First-principles data

- Ti₄Si₃Ge (space group #10), biaxially strained by -1% in the (100) plane: PET-OMAD-S (machine-learned potential) volume 14.5 Å³ per atom
- TaNb₃N₄ (space group #187), biaxially strained by +1.5% in the (101̄0) plane: MACE-MPA-0 (machine-learned potential) volume 11.1 Å³ per atom
- carbon (C) (space group #227), -2% [001] uniaxial strain: vdW-DF-cx volume 5.6 Å³ per atom; vs experimental value: unstrained C (Fd-3m): volume 5.67 Å³/atom (323 K, diffraction)
- SrInGe (space group #62): MACE-MPA-0 (machine-learned potential) volume 27.8 Å³ per atom
- Ti₄GeSi₇ (space group #5), +1.5% [001] uniaxial strain: PET-OMAD-S (machine-learned potential) volume 14.1 Å³ per atom
- wurtzite cadmium telluride (space group #186), biaxially strained by -3% in the (0001) plane: PBEsol volume 32.7 Å³ per atom; vs experimental value: unstrained CdTe (F-43m): volume 34.01 Å³/atom (diffraction)
- C₃Si₅ (space group #25): PBEsol volume 12.7 Å³ per atom
- WVS₂Se₂ (space group #164): PBE+D3(BJ) volume 18.3 Å³ per atom
- CdMn₃Te₄ (space group #160): SevenNet-0 (machine-learned potential) volume 33.3 Å³ per atom
- Si₅GeN₈ (space group #6), biaxially strained by -0.8% in the (100) plane: SevenNet-l3i5 (machine-learned potential) volume 10.8 Å³ per atom
- LaTi2BiO6 (space group Cm): PBEsol volume 12.1 Å³ per atom
- magnesium tin nitride (MgSnN₂) (space group #187): PET-OMat-S (machine-learned potential) volume 13.3 Å³ per atom
- RuNi₆Al (space group #123), -0.8% [110] uniaxial strain: PBE volume 11.6 Å³ per atom
- In₂GaAl₂Sb₅ (space group #8), biaxially strained by -4.5% in the (001) plane: PET-MAD-S 1.6 (machine-learned potential) volume 29.9 Å³ per atom
- LiLaCdP₂ (space group #47): PBEsol volume 19.2 Å³ per atom
- TaW2Fe9 (space group R-3m): PBE volume 11.9 Å³ per atom
- cubic CsSnBr3 (space group Pm-3m): vdW-DF-cx volume 39.8 Å³ per atom
- tetragonal Bi₂Pd, biaxially strained by -2.4% in the (001) plane: LDA volume 23.5 Å³ per atom; vs experimental value: unstrained Bi2Pd (I4/mmm): volume 24.46 Å³/atom (diffraction)
- CsCl-type PtMn: PBEsol (remark: not the ground state) volume 14.6 Å³ per atom; vs experimental value: PtMn (P4/mmm): volume 13.79 Å³/atom (diffraction)
- Al2SbBr (space group P-6m2): LDA volume 27.3 Å³ per atom
- zirconium orthosilicate (ZrSiO₄) (space group #44): rigid-ion Morse (force field) volume 25.1 Å³ per atom; vs experimental value: ZrSiO4 (I41/amd): volume 10.95 Å³/atom (diffraction)
- SiSn (space group #119): PET-OMat-S (machine-learned potential) volume 22.0 Å³ per atom
- cadmium tetraphosphide (CdP₄) (space group #14), +0.75% [001] uniaxial strain: PBEsol volume 20.1 Å³ per atom; vs experimental value: unstrained CdP4 (P21/c): volume 20.67 Å³/atom (diffraction)
- K₂TaNbS₆ (space group #123): SevenNet-l3i5 (machine-learned potential) volume 23.1 Å³ per atom